DFT results

| formula | symmetry | system | theory | remark | result | experiment |
|---|---|---|---|---|---|---|
| Ba$_2$OsAlS$_6$ | #225 | - | DFT (PBEsol) | - | DOS within ~0.2 eV of E$_F$ 0.745 states/eV per atom; G$_{Hill}$ 34.96 GPa; modulus of elasticity (Hill average) 92.14 GPa; C11 135.3 GPa; C12 58.73 GPa; C44 32.92 GPa | - |
| TaRuCoAl | P4mm | - | DFT (PBE) | doubtful: it includes the strain energy of another functional's geometry | enthalpy of formation -0.5 eV/atom | - |
| Hg$_2$ZnTe$_3$ | #156 | - | DFT (PBEsol) | - | unit-cell edge length a 4.502 Å; cell length c 11.05 Å; ρ 7.269 g/cc; mean nearest-neighbor separation 2.726 Å | - |
| Ge$_7$Si$_5$ | #8 | - | Tersoff (force field) | - | mean atomic volume 21 Å3/atom | - |
| SnGe$_3$Si$_2$N$_8$ | #6 | - | DFT (PBEsol) | - | enthalpy of formation -0.4 eV/atom | - |
| Mg$_2$HfSiO$_6$ | #146 | uniaxially strained by +1.2% along [0001] | DFT (PBE) | - | mean atomic volume 10 Å3/atom | - |
| CaZnF$_4$ | #65 | - | PBE+D3(BJ) | - | enthalpy of formation -3.1 eV/atom | - |
| NbSn$_2$S$_6$ | #164 | - | r2SCAN+rVV10 | - | mean atomic volume 22 Å3/atom | - |
| Cu$_2$CoPtAl$_4$ | #65 | ε$_{biax}$ = -2% in the (100) plane | MACE-MPA-0 (machine-learned potential) | doubtful: it relaxed to a cell whose proportions differ from the given one's by over 8% | strain energy 2.758 meV/atom; mean in-plane stress σ$_∥$ (positive = tensile) -1.757 GPa | - |
| YAu2Tl | Fm-3m | at 0.5 GPa | r2SCAN meta-GGA | - | computed bandgap energy 0.0 eV | - |
| CsKO | F-43m | +1.6% biaxial strain in the (111) plane | MACE-MPA-0 (machine-learned potential) | - | strain energy -0.482 meV/atom; mean in-plane stress σ$_∥$ (positive = tensile) -0.088 GPa | - |
| MnFe$_2$Ga | #139 | ε$_{biax}$ = +2.25% in the (001) plane | DFT (PBEsol) | - | unit-cell edge length a 3.971 Å; cell length c 5.732 Å; ρ 8.691 g/cc; mean nearest-neighbor separation 2.449 Å; minimum first-shell coordination distance d$_{min}$ of Fe 2.449 Å; distance from iron to the furthest atom in its first coordination sphere 2.449 Å | - |
| 1T-PtTe$_2$ | - | - | DFT-LDA | - | DOS within ~0.2 eV of E$_F$ 0.428 states/eV per atom; mean magnitude of the group velocity on the Fermi surface 5.528 10⁵ m/s | - |
| AgInSe$_2$ | #156 | - | DFT-LDA | doubtful | mean magnitude of the group velocity on the Fermi surface 2.180 10⁵ m/s | - |
| KCo2Mg9 | P6/mmm | - | MACE-MPA-0 (machine-learned potential) | - | enthalpy of formation 0.1 eV/atom | - |
| C-type Lu$_2$Si$_2$O$_7$ | - | ε$_{biax}$ = +3% in the (001) plane | SCAN | - | computed bandgap energy 4.9 eV | unstrained Lu2Si2O7 (C2/m): optical gap 7.15 eV (10 K, exciton peak in synchrotron VUV luminescence excitation) |
| bcc Nb | - | - | GFN1-xTB (tight binding) | - | mean atomic volume 19 Å3/atom | volume 17.98 Å³/atom (diffraction) |
| Pt$_2$SSe$_3$ | - | freestanding sheet | DFT (PBE) | doubtful | ionization potential 6.0 eV | - |
| diamond (C) | - | - | LDA (VWN) | doubtful: it includes the strain energy of another functional's geometry | relative energy E$_{rel}$ (reference: P63/mmc structure) -8.73 meV/atom | - |
| MnFePtNi | #99 | ε$_{biax}$ = +3% in the (100) plane | DFT-LDA | - | mean atomic volume 12 Å3/atom | - |
| HgZnSeTe | #156 | lattice parameters set to HgZnSTe values | HSE06 hybrid DFT | - | computed bandgap energy 0.0 eV | - |
| CuRh$_2$P$_2$I$_2$ | #216 | - | MACE-MPA-0 (machine-learned potential) | - | enthalpy of formation -0.3 eV/atom | - |
| TaMoRuCo | #47 | - | DFT (PBEsol) | - | mean atomic volume 14 Å3/atom | - |
| GaAl$_4$P$_5$ | #44 | - | GFN1-xTB (tight binding) | - | min. optical phonon freq. at Γ (imag. as negative) 81.96 cm⁻¹ | - |
| Heusler Ni$_2$MnSn | - | ε$_{biax}$ = +1.6% in the (111) plane | DFT-LDA | - | computed bandgap energy 0.0 eV | - |
| γ′-TaCo$_3$ | - | - | DFT (PBEsol) | - | C44 189.2 GPa; polycrystalline Poisson's ratio ν (Hill average) 0.269; longitudinal wave speed c$_L$ in a polycrystal 6.061 km/s; isotropic aggregate V$_S$ 3.409 km/s; Debye characteristic temperature from elastic data 499.6 K | - |
| CaBi$_2$SnO$_6$ | #148 | ε$_{biax}$ = -1.5% in the (0001) plane | SCAN | doubtful | orientationally averaged effective hole mass (harmonic average) 4.000 m₀ | - |
| TiSnSe$_4$ | #10 | at p = 4 GPa | DFT (PBE) | - | DOS within ~0.2 eV of E$_F$ 0.277 states/eV per atom | - |
| Sr$_2$MnO$_4$ | #139 | - | DFT (PBEsol) | not the ground state | enthalpy of formation -2.6 eV/atom | - |
| TiCuAl | P3m1 | - | MACE-MPA-0 (machine-learned potential) | - | mean atomic volume 15 Å3/atom | - |
| Co$_3$Pt$_2$Ni$_3$ | #6 | uniaxially strained by +4.5% along [010] | DFT (PBEsol) | - | DOS within ~0.2 eV of E$_F$ 1.243 states/eV per atom; spin polarization near E$_F$ -71.91 %; maximum local spin moment 1.815 μ_B; strain energy 20.12 meV/atom; axial stress under uniaxial loading (tensile positive) 10.54 GPa | - |
| VSi | #65 | - | rSCAN | - | DOS within ~0.2 eV of E$_F$ 0.633 states/eV per atom; mean magnitude of the group velocity on the Fermi surface 4.960 10⁵ m/s | - |